DFT results

With r²SCAN+D4, we obtain for monoclinic C₃NCl (P2₁/m) a calculated bandgap energy of 4.1 eV.

With HSE06, we obtain for monoclinic Lu₅Ba₂NaO₁₀ (P2₁/c) a calculated bandgap energy of 4.9 eV.

With HSE06, we obtain for rhombohedral InHoS₃ (R32) (remark: 4f levels left out) a calculated bandgap energy of 2.2 eV.

With HSE06, we obtain for RbMnCrSe2 (Cccm) a calculated bandgap energy of 1.7 eV.

With HSE06, we obtain for tetragonal PbAgF₆ (P4₂/m) a calculated bandgap energy of 2.1 eV.

With HSE06, we obtain for cubic YTl₂LiCl₆ (Fm-3m) a calculated bandgap energy of 5.3 eV.

Calculations on RaSrI4 (P21/m) with HSEsol yield a calculated bandgap energy of 4.2 eV.

With r²SCAN, we obtain for monoclinic TiHfAc₂O₆ (P2₁/c) a calculated bandgap energy of 0.2 eV.

Calculations on hexagonal La₃LiSiS₇ (P6₃) with HSE06 yield a calculated bandgap energy of 2.8 eV.

Calculations on Ba2P2S6 (R-3m) with DD-r²SCANH with spin-orbit coupling yield a calculated bandgap energy of 3.7 eV. In experiments on Ba2P2S6 (P21/c), the band gap is 4.3 eV (powder, 295 K, UV-vis diffuse reflectance).

Calculations on cubic OsRuTiSi (F-43m) with r²SCAN yield a calculated bandgap energy of 0.1 eV.

With HSE06, we obtain for hexagonal CaAl₂O₇B₂ (P-6) a calculated bandgap energy of 6.4 eV.

Calculations on orthorhombic Pt₃KCsSe₄ (Fmm2) with DD-r²SCANH with spin-orbit coupling yield a calculated bandgap energy of 2.1 eV.

Calculations on orthorhombic NbGaBr₈ (Pmmn) with r²SCAN+rVV10 yield a calculated bandgap energy of 1.7 eV.

With HSE06, we obtain for inverse spinel dimagnesium titanate (Imma) a calculated bandgap energy of 4.4 eV.

Calculations on orthorhombic CaLi₂I₄ (Pmn2₁) with HSE06 yield a calculated bandgap energy of 4.3 eV.

Calculations on orthorhombic bismuth oxyselenide (Bi₂O₂Se) (Pnma) with HSE06 yield a calculated bandgap energy of 2.0 eV.

Calculations on AgZnBS3 (C2221) with r²SCANh yield a calculated bandgap energy of 3.1 eV.

Calculations on monoclinic IrK₄O₄ (C2/m) with HSE06 yield a calculated bandgap energy of 2.4 eV.

Calculations on tetragonal YCaLiF₆ (I4₁/a) with HSE06 yield a calculated bandgap energy of 9.8 eV.

Calculations on monoclinic FeLiSi₂O₆ (P2₁/c) with r²SCAN+U yield a calculated bandgap energy of 3.0 eV.

With HSE06, we obtain for hexagonal CdBrCl (P6₃mc) a calculated bandgap energy of 4.2 eV.

With PBE, we obtain for hexagonal Rh₃CeB₂ (P6/mmm) a calculated bandgap energy of 0.0 eV. When Rh3CeB2 (P6/mmm) is measured, the band gap is 0 eV (a metal, no gap).

With r²SCAN, we obtain for orthorhombic Cr₂VB₂ (Cmmm) a calculated bandgap energy of 0.0 eV.